Calculated properties

optB86b-vdW gives tetragonal ScCu2 (space group I4/mmm, no. 139) a volume of 14.9 Å³ per atom.

GGA-PBEsol gives In2PAs (space group R-3m) a Θ_D (elastic) of 267.4 K.

SCAN predicts that tetragonal PtAu (space group P4/mmm, no. 123) (remark: doubtful: it includes the strain energy of another functional's geometry) has a mixing energy relative to Pt and Au in the Fm-3m structure of 102.8 meV per atom.

GGA-PBEsol gives rhombohedral AlBP2 (space group R3m, no. 160) a Θ_D (elastic) of 687.6 K.

GGA-PBEsol predicts that B2 AuZn (space group Pm-3m) (at 20 GPa) (remark: without LO-TO splitting) has a top zone-centre optical mode of 192 cm-1.

GGA-PBEsol predicts that B1 silicon carbide has a near-Fermi-level density of states (DOS, window half-width ≈ 0.2 eV) of 0.136 states/eV per atom, an energy relative to zinc blende of 654.6 meV per atom and a mean Fermi velocity ⟨v_F⟩ of 5.131 10⁵ m/s.

PBEsol+U gives double perovskite barium indium tantalate a calculated band-gap energy of 4.22 eV.

GGA-PBE predicts that cubic C (carbon) (space group Fd-3m, no. 227) (under 6 GPa) has a bulk modulus B_0 of 455 GPa. Experimentally, C (diamond, Fd-3m) at ambient pressure has a bulk modulus of 442 GPa (ultrasonic measurement).

LDA predicts that cubic Cs3RbF4 (space group Pm-3m, no. 221) has an electron effective mass of 0.40 m_e.

PET-MAD-S 1.6 (machine-learned potential) predicts that cubic TiWIrAl (space group F-43m, no. 216) (remark: without LO-TO splitting) has a top zone-centre optical mode of 304 cm-1.

GGA-PBEsol gives delafossite copper aluminum oxide (space group R-3m, no. 166) a bulk modulus B_0 of 184 GPa. When CuAlO2 (R-3m) is measured, the bulk modulus is 200 GPa (high-pressure X-ray diffraction).

r2SCAN+SOC predicts that tetragonal Ti2NbCN2 (space group I4mm, no. 107) has a near-Fermi-level density of states (DOS, window half-width ≈ 0.2 eV) of 0.302 states/eV per atom, an unscreened plasma energy averaged over polarisation directions of 7.033 eV, a Drude ħω_p (ab-plane component) of 8.034 eV, a Drude ħω_p (c-axis component) of 4.396 eV, a bulk resistivity × MFP, directional mean of 7.775 10⁻¹⁶ Ω m² and a basal-plane resistivity scaling figure of merit (ρ_0λ) of 6.163 10⁻¹⁶ Ω m².

r²SCAN predicts that löllingite (iron diarsenide) (-1.5% uniaxial deformation along [100]) (remark: doubtful) has a harmonic mean of the directional hole effective masses of 1.713 m_e.

vdW-DF-cx gives cubic Rb2NaRhF6 (space group Fm-3m, no. 225) (fixed K2NaRhF6 cell) an electron effective mass of 1.96 m_e.

GGA-PBEsol gives tetragonal NbSiAs (space group P4/nmm, no. 129) (under biaxial strain of +1% in the (001) plane) (remark: doubtful) a basal-plane ρ_e-ph at room temperature of 41.14 μΩ cm, a phonon contribution to the c-axis resistivity at room temperature of 44.10 μΩ cm, an electron-phonon mass enhancement parameter λ of 0.168 and a mean free path of electrons at room temperature of 12.17 nm. Experimentally, unstrained NbSiAs (P4/nmm) has a resistivity of 410 μΩ cm (300 K).

r²SCAN gives rock salt tantalum carbide (remark: without LO-TO splitting) a top zone-centre optical mode of 541 cm-1.

r²SCAN gives orthorhombic SiGe (space group Pmma, no. 51) (under biaxial strain of -1.5% in the (001) plane) a unit-cell parameter a of 3.862 Å, a lattice parameter b of 3.867 Å, a unit cell dimension c of 5.603 Å, a calculated density of 3.997 g/cc, an average nearest-neighbour interatomic distance of 2.369 Å and a minimum first-shell distance around Si of 2.353 Å.

GGA-PBE gives cubic B4PN3 (space group P-43m, no. 215) a volume of 7.4 Å³ per atom.

GGA-PBEsol predicts that cubic YSc3Ni4Bi4 (space group P-43m, no. 215) has an enthalpy of formation of -0.69 eV per atom.

GGA-PBEsol gives tetragonal TiTaGe2 (space group P4/mmm, no. 123) a calculated density of 9.025 g/cc, an average nearest-neighbour interatomic distance of 2.578 Å, a unit-cell parameter a of 3.654 Å, a unit cell dimension c of 5.156 Å and a ⟨d⟩ from the Ge site to its 6 NNs of 2.582 Å.

HSE06@PBE gives wurtzite BP (space group P63mc) a calculated minimum direct energy gap of 3.597 eV. When BP (F-43m) is measured, the smallest direct gap is 4.25 eV (film, photo- and electroreflectance).

GGA-PBEsol predicts that tetragonal diplatinum silicide (under 2 GPa) has a relative volume variation of -0.849 %.

GGA-PBEsol gives trigonal Au2PdIn (space group P3m1, no. 156) a near-Fermi-level density of states (DOS, window half-width ≈ 0.2 eV) of 0.359 states/eV per atom, a G_VRH of 24.71 GPa, a Young's modulus (Voigt–Reuss–Hill average) of 69.88 GPa, an elastic constant C11 of 142.3 GPa, an elastic constant C12 of 116.1 GPa and an elastic constant C13 of 133.4 GPa.

PET-MAD-S 1.6 (machine-learned potential) predicts that rhombohedral Zn2STe (space group R3m, no. 160) has a volume of 23.9 Å³ per atom.

PET-OMAD-S (machine-learned potential) gives scheelite-type barium tungstate a volume of 16.5 Å³ per atom.

PET-OMAD-S (machine-learned potential) predicts that ε-titanium hydride (space group I4/mmm, no. 139) has a volume of 7.0 Å³ per atom. In the lab, it shows a volume of 7.25 Å³/atom (diffraction).

SevenNet-l3i5 (machine-learned potential) gives rhombohedral CdCS3 (space group R-3c, no. 167) a wavenumber of the lowest-lying optical phonon at the Brillouin zone centre (negative if imaginary) of -25.94 cm-1.

revPBE gives orthorhombic MgZn (space group Pmma, no. 51) a near-Fermi-level density of states (DOS, window half-width ≈ 0.4 eV) of 0.277 states/eV per atom.

GGA-PBEsol gives inverse perovskite Ba3PbO (space group Pm-3m, no. 221) (remark: without LO-TO splitting) a top zone-centre optical mode of 160 cm-1.

PBEsol+D3(BJ) gives 2H-SnS2 (space group P-3m1) (-1% biaxial strain in the (0001) plane) a harmonic mean of the directional hole effective masses of 0.796 m_e.

SCAN predicts that monoclinic Cu3InGa2O6 (space group C2/m, no. 12) (remark: doubtful: it includes the strain energy of another functional's geometry) has an enthalpy of formation of -1.46 eV per atom.

LAK predicts that BeTe (space group F-43m) (at 2 GPa) has a volume of 22.6 Å³ per atom.